Simulation summary

ZrF4 (space group P42/m), at 600 K | r2SCAN meta-GGA | phonon thermal conductivity: 2.7 W/m·K | κ<sub>lat</sub> without phonon-isotope scattering: 2.7 W/m·K | phonon thermal conductivity κ<sub>ph</sub> in grains of size 100 nm: 2.5 W/m·K | lattice component of thermal diffusivity: 0.83 mm²/s | constant-volume volumetric heat capacity ρc_v: 3.24 MJ/(m³ K) | heat-capacity-weighted anharmonic linewidth (% of frequency): 6.0
YScO<sub>2</sub>Se (space group P2<sub>1</sub>/m, #11), at 600 K | r2SCAN meta-GGA | phonon thermal conductivity: 3.8 W/m·K | κ<sub>lat</sub> without phonon-isotope scattering: 3.8 W/m·K | phonon thermal conductivity κ<sub>ph</sub> in grains of size 100 nm: 3.0 W/m·K | lattice component of thermal diffusivity: 1.7 mm²/s | constant-volume volumetric heat capacity ρc_v: 2.29 MJ/(m³ K) | heat-capacity-weighted anharmonic linewidth (% of frequency): 3.5
BaH<sub>2</sub>SiP<sub>4</sub>O<sub>14</sub> (space group P-1, #2), at 300 K | r2SCAN meta-GGA | phonon thermal conductivity: 2.7 W/m·K | κ<sub>lat</sub> without phonon-isotope scattering: 2.7 W/m·K | phonon thermal conductivity κ<sub>ph</sub> in grains of size 100 nm: 2.3 W/m·K | lattice component of thermal diffusivity: 1.3 mm²/s | constant-volume volumetric heat capacity ρc_v: 2.03 MJ/(m³ K) | heat-capacity-weighted anharmonic linewidth (% of frequency): 2.4
Cu<sub>2</sub>Si<sub>2</sub>AsP<sub>3</sub> (space group C2, #5), at 600 K | r2SCAN meta-GGA (remark: metallic, and in good metals electrons carry most of the heat; the lattice part leaves out scattering by electrons, so may be too high) | lattice thermal conductivity κ<sub>L</sub> in the a direction: 5.4 W/m·K | κ<sub>L</sub>,b: 3.8 W/m·K | κ<sub>ph</sub> ∥ c: 5.5 W/m·K
matlockite-type calcium hydride chloride, at 600 K | r2SCAN meta-GGA | lattice thermal conductivity κ<sub>L</sub> in the a direction: 2.9 W/m·K | κ<sub>L</sub>,b: 2.9 W/m·K | κ<sub>ph</sub> ∥ c: 1.6 W/m·K
Mn<sub>3</sub>Pd<sub>5</sub> (space group Cmmm, #65), at 600 K | r2SCAN meta-GGA (remark: metallic, and in good metals electrons carry most of the heat; by PBEsol, their part is 81 W/(m K) at 300 K; the lattice part leaves out scattering by electrons, so may be too high) | phonon thermal conductivity: 2.6 W/m·K | κ<sub>lat</sub> without phonon-isotope scattering: 2.7 W/m·K | phonon thermal conductivity κ<sub>ph</sub> in grains of size 100 nm: 2.3 W/m·K | lattice component of thermal diffusivity: 0.96 mm²/s | constant-volume volumetric heat capacity ρc_v: 2.76 MJ/(m³ K) | heat-capacity-weighted anharmonic linewidth (% of frequency): 3.4
vanadium antimonate (VSbO<sub>4</sub>) (space group P2<sub>1</sub>/c, #14), at 600 K | r2SCAN meta-GGA | phonon thermal conductivity: 13 W/m·K | κ<sub>lat</sub> without phonon-isotope scattering: 13 W/m·K | phonon thermal conductivity κ<sub>ph</sub> in grains of size 100 nm: 8.6 W/m·K | lattice component of thermal diffusivity: 3.7 mm²/s | constant-volume volumetric heat capacity ρc_v: 3.44 MJ/(m³ K) | heat-capacity-weighted anharmonic linewidth (% of frequency): 1.8
MgHfIrAl (space group F-43m, #216), at 600 K | r2SCAN meta-GGA | phonon thermal conductivity: 4.2 W/m·K | κ<sub>lat</sub> without phonon-isotope scattering: 4.2 W/m·K | phonon thermal conductivity κ<sub>ph</sub> in grains of size 100 nm: 3.3 W/m·K | lattice component of thermal diffusivity: 1.7 mm²/s | constant-volume volumetric heat capacity ρc_v: 2.48 MJ/(m³ K) | heat-capacity-weighted anharmonic linewidth (% of frequency): 2.1
Ba<sub>3</sub>In<sub>2</sub>(PO<sub>4</sub>)<sub>4</sub> (space group P2<sub>1</sub>/c, #14), at 300 K | r2SCAN meta-GGA | lattice thermal conductivity κ<sub>L</sub> in the a direction: 1.2 W/m·K | κ<sub>L</sub>,b: 1.4 W/m·K | κ<sub>ph</sub> ∥ c: 1.6 W/m·K
CaMn<sub>8</sub>S<sub>16</sub> (space group P-3m1, #164), at 300 K | r²SCAN+rVV10 (remark: metallic, and in good metals electrons carry most of the heat; the lattice part leaves out scattering by electrons, so may be too high) | lattice thermal conductivity κ<sub>L</sub> in the a direction: 9.4 W/m·K | κ<sub>L</sub>,b: 9.4 W/m·K | κ<sub>ph</sub> ∥ c: 1.7 W/m·K
tetragonal RbK₂Zn₂F₇ (space group I4/mmm, #139), absolute temperature 300 K | r2SCAN meta-GGA | phonon thermal conductivity: 2.1 W/m·K | κ<sub>lat</sub> without phonon-isotope scattering: 2.1 W/m·K | phonon thermal conductivity κ<sub>ph</sub> in grains of size 100 nm: 1.8 W/m·K | lattice component of thermal diffusivity: 0.82 mm²/s | constant-volume volumetric heat capacity ρc_v: 2.56 MJ/(m³ K) | heat-capacity-weighted anharmonic linewidth (% of frequency): 6.0
FeMo<sub>3</sub>S<sub>4</sub> (space group P-1, #2), at 600 K | r2SCAN meta-GGA | phonon thermal conductivity: 0.87 W/m·K | κ<sub>lat</sub> without phonon-isotope scattering: 0.88 W/m·K | phonon thermal conductivity κ<sub>ph</sub> in grains of size 100 nm: 0.80 W/m·K | lattice component of thermal diffusivity: 0.37 mm²/s | constant-volume volumetric heat capacity ρc_v: 2.36 MJ/(m³ K) | heat-capacity-weighted anharmonic linewidth (% of frequency): 7.4
La2MnCuAs2O2 (space group P-4m2), at 600 K | r2SCAN meta-GGA (remark: metallic, and in good metals electrons carry most of the heat; the lattice part leaves out scattering by electrons, so may be too high) | lattice thermal conductivity κ<sub>L</sub> in the a direction: 3.7 W/m·K | κ<sub>L</sub>,b: 3.7 W/m·K | κ<sub>ph</sub> ∥ c: 1.3 W/m·K
SrCa<sub>4</sub>Te<sub>5</sub> (space group I4/mmm, #139), at 600 K | r²SCAN+rVV10 | lattice thermal conductivity κ<sub>L</sub> in the a direction: 4.1 W/m·K | κ<sub>L</sub>,b: 4.1 W/m·K | κ<sub>ph</sub> ∥ c: 2.8 W/m·K
Dy<sub>3</sub>Au<sub>3</sub>Sb<sub>4</sub> (space group I-43d, #220), at 300 K | r2SCAN meta-GGA | phonon thermal conductivity: 1.3 W/m·K | κ<sub>lat</sub> without phonon-isotope scattering: 1.3 W/m·K | phonon thermal conductivity κ<sub>ph</sub> in grains of size 100 nm: 0.84 W/m·K | lattice component of thermal diffusivity: 0.75 mm²/s | constant-volume volumetric heat capacity ρc_v: 1.68 MJ/(m³ K) | heat-capacity-weighted anharmonic linewidth (% of frequency): 1.6
RbNa<sub>2</sub>Au<sub>3</sub>As<sub>2</sub> (space group R-3m, #166), at 300 K | r²SCAN+rVV10 | lattice thermal conductivity κ<sub>L</sub> in the a direction: 0.64 W/m·K | κ<sub>L</sub>,b: 0.64 W/m·K | κ<sub>ph</sub> ∥ c: 0.59 W/m·K
silicon (Si) (space group C2/m, #12), at 600 K | r2SCAN meta-GGA | lattice thermal conductivity κ<sub>L</sub> in the a direction: 20 W/m·K | κ<sub>L</sub>,b: 36 W/m·K | κ<sub>ph</sub> ∥ c: 25 W/m·K
Zn<sub>2</sub>HfO<sub>4</sub> (space group C2/m, #12), at 300 K | r2SCAN meta-GGA | phonon thermal conductivity: 12 W/m·K | κ<sub>lat</sub> without phonon-isotope scattering: 13 W/m·K | phonon thermal conductivity κ<sub>ph</sub> in grains of size 100 nm: 6.9 W/m·K | lattice component of thermal diffusivity: 4.8 mm²/s | constant-volume volumetric heat capacity ρc_v: 2.57 MJ/(m³ K) | heat-capacity-weighted anharmonic linewidth (% of frequency): 2.2
Na<sub>2</sub>NiO<sub>2</sub> (space group Cmc2<sub>1</sub>, #36), at 300 K | r²SCAN+U | phonon thermal conductivity: 10 W/m·K | κ<sub>lat</sub> without phonon-isotope scattering: 10 W/m·K | phonon thermal conductivity κ<sub>ph</sub> in grains of size 100 nm: 8.1 W/m·K | lattice component of thermal diffusivity: 3.4 mm²/s | constant-volume volumetric heat capacity ρc_v: 2.90 MJ/(m³ K) | heat-capacity-weighted anharmonic linewidth (% of frequency): 1.9
HgCdS<sub>2</sub> (space group P-4m2, #115), at 300 K | r²SCAN+rVV10 | phonon thermal conductivity: 1.0 W/m·K | κ<sub>lat</sub> without phonon-isotope scattering: 1.1 W/m·K | phonon thermal conductivity κ<sub>ph</sub> in grains of size 100 nm: 0.94 W/m·K | lattice component of thermal diffusivity: 0.68 mm²/s | constant-volume volumetric heat capacity ρc_v: 1.53 MJ/(m³ K) | heat-capacity-weighted anharmonic linewidth (% of frequency): 5.3
Cs<sub>2</sub>Ge<sub>2</sub>S<sub>5</sub> (space group C2/c, #15), at 300 K | r²SCAN+rVV10 | lattice thermal conductivity κ<sub>L</sub> in the a direction: 0.41 W/m·K | κ<sub>L</sub>,b: 0.35 W/m·K | κ<sub>ph</sub> ∥ c: 0.40 W/m·K
α-MnMoO4-type chromium vanadate, at 600 K | r²SCAN+U | phonon thermal conductivity: 4.6 W/m·K | κ<sub>lat</sub> without phonon-isotope scattering: 4.6 W/m·K | phonon thermal conductivity κ<sub>ph</sub> in grains of size 100 nm: 3.5 W/m·K | lattice component of thermal diffusivity: 1.4 mm²/s | constant-volume volumetric heat capacity ρc_v: 3.17 MJ/(m³ K) | heat-capacity-weighted anharmonic linewidth (% of frequency): 3.2
ZnInGaSe<sub>4</sub> (space group I-4, #82), at 600 K | r²SCAN+rVV10 | phonon thermal conductivity: 2.9 W/m·K | κ<sub>lat</sub> without phonon-isotope scattering: 3.0 W/m·K | phonon thermal conductivity κ<sub>ph</sub> in grains of size 100 nm: 2.0 W/m·K | lattice component of thermal diffusivity: 1.8 mm²/s | constant-volume volumetric heat capacity ρc_v: 1.63 MJ/(m³ K) | heat-capacity-weighted anharmonic linewidth (% of frequency): 2.1
LiPdGaF<sub>6</sub> (space group P-31c, #163), at 300 K | r2SCAN meta-GGA | lattice thermal conductivity κ<sub>L</sub> in the a direction: 5.7 W/m·K | κ<sub>L</sub>,b: 5.7 W/m·K | κ<sub>ph</sub> ∥ c: 6.0 W/m·K
α-silicon nitride, at 300 K | r2SCAN meta-GGA | lattice thermal conductivity κ<sub>L</sub> in the a direction: 140 W/m·K | κ<sub>L</sub>,b: 140 W/m·K | κ<sub>ph</sub> ∥ c: 180 W/m·K; vs lab value: thermal conductivity = 59 W/(m K) (300 K)
CaGaB3O7 (space group Cmme), at 300 K | r2SCAN meta-GGA | lattice thermal conductivity κ<sub>L</sub> in the a direction: 7.4 W/m·K | κ<sub>L</sub>,b: 9.7 W/m·K | κ<sub>ph</sub> ∥ c: 7.2 W/m·K
USb<sub>2</sub>O<sub>6</sub> (space group C2/m, #12), at 300 K | r²SCAN+rVV10 | phonon thermal conductivity: 5.2 W/m·K | κ<sub>lat</sub> without phonon-isotope scattering: 5.2 W/m·K | phonon thermal conductivity κ<sub>ph</sub> in grains of size 100 nm: 3.8 W/m·K | lattice component of thermal diffusivity: 2.3 mm²/s | constant-volume volumetric heat capacity ρc_v: 2.24 MJ/(m³ K) | heat-capacity-weighted anharmonic linewidth (% of frequency): 2.8
Cu2O3 (space group R-3c), at 600 K | r2SCAN meta-GGA | phonon thermal conductivity: 12 W/m·K | κ<sub>lat</sub> without phonon-isotope scattering: 12 W/m·K | phonon thermal conductivity κ<sub>ph</sub> in grains of size 100 nm: 8.3 W/m·K | lattice component of thermal diffusivity: 2.9 mm²/s | constant-volume volumetric heat capacity ρc_v: 4.12 MJ/(m³ K) | heat-capacity-weighted anharmonic linewidth (% of frequency): 2.1
La<sub>2</sub>Al<sub>2</sub>GeS<sub>8</sub> (space group Cmc2<sub>1</sub>, #36), at 600 K | r2SCAN meta-GGA | lattice thermal conductivity κ<sub>L</sub> in the a direction: 1.3 W/m·K | κ<sub>L</sub>,b: 1.2 W/m·K | κ<sub>ph</sub> ∥ c: 0.76 W/m·K
MnSnSe4 (space group P2/m), at 600 K | r²SCAN+rVV10 (remark: metallic, and in good metals electrons carry most of the heat; the lattice part leaves out scattering by electrons, so may be too high) | phonon thermal conductivity: 4.2 W/m·K | κ<sub>lat</sub> without phonon-isotope scattering: 4.2 W/m·K | phonon thermal conductivity κ<sub>ph</sub> in grains of size 100 nm: 3.0 W/m·K | lattice component of thermal diffusivity: 2.5 mm²/s | constant-volume volumetric heat capacity ρc_v: 1.70 MJ/(m³ K) | heat-capacity-weighted anharmonic linewidth (% of frequency): 2.5
arsenopyrite iron arsenic sulfide, at 600 K | r2SCAN meta-GGA | phonon thermal conductivity: 14 W/m·K | κ<sub>lat</sub> without phonon-isotope scattering: 14 W/m·K | phonon thermal conductivity κ<sub>ph</sub> in grains of size 100 nm: 8.9 W/m·K | lattice component of thermal diffusivity: 4.9 mm²/s | constant-volume volumetric heat capacity ρc_v: 2.79 MJ/(m³ K) | heat-capacity-weighted anharmonic linewidth (% of frequency): 0.60
InTeI (space group P2<sub>1</sub>/c, #14), at 300 K | r²SCAN+rVV10 | lattice thermal conductivity κ<sub>L</sub> in the a direction: 0.40 W/m·K | κ<sub>L</sub>,b: 0.80 W/m·K | κ<sub>ph</sub> ∥ c: 0.84 W/m·K